DFT results

| Formula | Space group | System | Method | Remark | Result | measured |
|---|---|---|---|---|---|---|
| fcc gold | - | (110) facet, slab thickness = 13.2 Å | EAM (force field) | - | E<sub>surf</sub> 0.98 J/m2 | Au (fcc, Fm-3m): mean surface energy = 1.4 J/m² |
| Al<sub>5</sub>GaP<sub>2</sub>As<sub>3</sub>Sb | Cm, monoclinic | - | GW (G0W0 from PBE) | - | calculated band gap E<sub>g</sub> 1.64 eV | - |
| NaSn2 | C2/m | - | GGA-PBEsol | - | formation energy -0.18 eV per atom | formation enthalpy = -62.75 kJ/mol, or -0.2168 eV/atom (298 K, acid solution calorimetry) |
| Li<sub>2</sub>Mg<sub>2</sub>BiAs | Pmm2, orthorhombic | - | GGA-PBEsol | - | length of lattice vector a 4.052 Å; unit cell dimension b 12.54 Å; lattice parameter c 7.048 Å | - |
| NaLi<sub>2</sub>N<sub>3</sub>O<sub>6</sub> | Imm2, orthorhombic | - | r2SCAN0 | doubtful: it includes the strain energy of another functional's geometry | enthalpy of mixing ΔH<sub>mix</sub> from the Imm2 end members NaNO<sub>2</sub> and LiNO<sub>2</sub> 11.48 meV/atom | - |
| C15 ScIr2 | Fd-3m | - | GGA-PBE | - | length of lattice vector a 7.404 Å | a = 7.347 Å (C15) |
| SnSSe | P-3m1, trigonal | two-dimensional crystal, 1 monolayer | HSE06@PBE | doubtful | CBM depth below vacuum 5.18 eV | - |
| CoAl<sub>6</sub> | Immm, orthorhombic | (010) facet, slab thickness = 9.4 Å | GGA-PBE | - | work function 4.38 eV | - |
| Ga<sub>2</sub>AlAs<sub>3</sub> | Imm2, orthorhombic | (100) facet, slab thickness = 6.1 Å | HSE06@PBE | - | calculated minimum direct band gap 1.492 eV | - |
| CdHgS2 | Pca21 | (100) surface, 3.6 Å film | GGA-PBEsol | - | E<sub>surf</sub> 0.24 J/m2 | - |
| BiSb<sub>3</sub>Te<sub>6</sub> | Cm, monoclinic | two-dimensional crystal, 1 monolayer | MACE-MPA-0+D3(BJ) (machine-learned potential) | - | energy of cleavage 0.50 J/m2 | - |
| TaNbTe<sub>2</sub>Se<sub>2</sub> | - | two-dimensional crystal | GGA-PBEsol | - | DOS within ~0.4 eV of E<sub>F</sub> 0.693 states/eV per atom | - |